Computed values

Calculations on ZrSeH2 [R3m] with RPA@r²SCAN yield a ΔH_f of -0.87 eV/atom.

Experimentally, LuOI (P4/nmm) has a volume of 22.80 Å³/atom (293 K, diffraction). Calculations on tetragonal LuOI [P4/nmm] with r²SCAN+D3(BJ) yield an atomic volume of 22.7 Å3/atom.

With r²SCAN, we obtain for tetragonal CsPbBr₃ [I4/mcm] (+1.6% (110) biaxial strain) a perpendicular strain ε_⊥ along the (110) normal of -0.901 %.

With HSE, we obtain for Na3BrF2 [P-3m1] a ΔH_f of -2.35 eV/atom.

Calculations on Cs2Mg2CuAgSe4 [C2/m] with PET-OMat-S (machine-learned potential) yield a θ_D from elastic constants of 144.9 K.

Calculations on monoclinic RbCsTl₂BrCl₃ [Pm] with GGA-PBEsol yield a G_VRH of 7.24 GPa, an aggregate Young's modulus Y (VRH) of 19.21 GPa, a ν (Hill average) of 0.326, a longitudinal sound speed in the polycrystalline material of 2.444 km/s and a polycrystalline shear wave velocity of 1.241 km/s.

With r²SCAN, we obtain for cubic CoPdAs [F4̄3m] (constrained to the RuPdAs lattice) (remark: doubtful: the cells may be in different spin or electronic states, so their differences needn't come from the stated change; without LO-TO splitting) a top zone-centre optical mode of 214 cm-1.

With vdW-DF, we obtain for Mg2Hg4Se5Te [P3m1] a ΔH_f of -0.64 eV/atom.